Calculated properties

compound & symmetry & system & theory & result & experiment \\
\hline
Mn$_{2}$Cs$_{3}$O$_{8}$ & R$\bar{3}$m & - & r2SCAN & ρ 4.13 g cm⁻³; energy relative to competing phases -14 meV per atom; cohesive energy of the solid 4.15 eV/atom; electronic density of states at the Fermi level N(E$_{F}$) 0.58 per eV per atom & - \\
AlIrCe & Pnma & - & r2SCAN & largest atomic magnetic moment 0.56 μB; μ$_{0M}$ 0.00 T; magnitude of the spin polarisation of the Fermi-level density of states 0.0 %; energy of the lowest non-ferromagnetic order relative to the ferromagnetic state -5 meV per magnetic atom & - \\
SrSO4 & I41/a & - & DD-r2SCANH with spin-orbit coupling & DD-r2SCANH minimum direct gap minus fundamental gap 0.20 eV & - \\
Mg2NiIrO6 & R3 & - & r2SCAN & largest atomic magnetic moment 1.30 μB; μ$_{0M}$ 0.12 T & - \\
HfCdCu$_{2}$Te$_{4}$ & P$\bar{4}$2m & - & r2SCAN & ρ 6.39 g cm⁻³; energy relative to competing phases 33 meV per atom; cohesive energy of the solid 3.56 eV/atom & - \\
NiMnSe$_{2}$O$_{6}$ & P2$_{1}$/c & transition: Néel & r2SCAN+U fit to orders & mean-field T_N from exchange constants fitted to magnetic orderings 73 K; θ$_{CW}$ (fit to energies of magnetic configurations) -57 K; spin-wave bandwidth (total-energy mapping method) 21 meV; spin-wave velocity v$_{sw}$ from exchange constants fitted to different magnetic orders 3.1 km/s & - \\
MnTiKH$_{7}$ & C2/m & - & PBE & magnetic moment per atom 0.0 Bohr magnetons per atom & - \\
caesium cadmium nitrite (CsCd(NO$_{2}$)$_{3}$) & R3 & - & PBE & average volume per atom 16 Å³/atom & volume = 14.77 Å³/atom (diffraction) \\
elpasolite DyLiCs$_{2}$Cl$_{6}$ & - & - & r2SCAN+rVV10 & ΔE$_{f}$ -2.5 eV/atom & - \\
Pd$_{2}$Lu$_{7}$Te$_{2}$ & Imm2 & - & r2SCAN & K$_{0}$ 70 GPa & - \\
VRb$_{3}$S$_{4}$ & I$\bar{4}$3m & - & PBE & calculated direct gap E$_{g}$^dir 1.62 eV & - \\
Li8O(BO3)2 & P-1 & - & r2SCAN & ΔE$_{f}$ -2.3 eV/atom & - \\
Ni$_{7}$O$_{8}$ & P4/mmm & - & r2SCAN+U+rVV10 & ρ 6.39 g cm⁻³; energy relative to competing phases 65 meV per atom; electronic density of states at the Fermi level N(E$_{F}$) 0.42 per eV per atom & - \\
RhLi$_{4}$O$_{4}$ & P4$_{2}$/mnm & - & r2SCAN & average volume per atom 11 Å³/atom & - \\
Co2Cr9S16 & R3m & - & r2SCAN & average volume per atom 18 Å³/atom & - \\
InAgRb$_{2}$Br$_{6}$ & R$\bar{3}$ & - & r2SCAN+rVV10 & average volume per atom 32 Å³/atom & - \\